Computed values

Calculations on In2BAl2P5 (I-4m2) with r²SCAN yield a computed direct band gap of 0.969 eV.
Calculations on WO2 (tungsten(IV) oxide) (R3m) with HSE06+D3(BJ) yield a computed direct band gap of 2.317 eV.
Calculations on Ba2CaWO6 (C2/m) with HSE yield a computed direct band gap of 4.399 eV. In the lab, Ba2CaWO6 (I4/m) shows an optical gap of 3.6 eV (at room temperature, from the onset of optical absorption).
With GW (G₀W₀@PBE), we obtain for CaPb2Hf3O9 (Cmmm) (at a pressure of 3 GPa) a computed direct band gap of 3.804 eV.
With HSE, we obtain for β-mercury(II) sulfide a computed direct band gap of 0.381 eV. When HgS (F-43m) is measured, the optical gap is 0.54 eV (film, absorption edge from transmission and reflection).
Calculations on Sr2ZrO2S2 (I4/mmm) with HSE yield a computed direct band gap of 3.543 eV and an optical transition energy (median) of 8.017 eV.
With HSE, we obtain for SrMg4O5 (C2/m) ((001)-plane biaxial strain: +4.5%) a computed direct band gap of 4.975 eV.
With DSH, we obtain for HgO (mercury monoxide) (P3221) ((10-10)-plane biaxial strain: +0.75%) a computed direct band gap of 3.445 eV.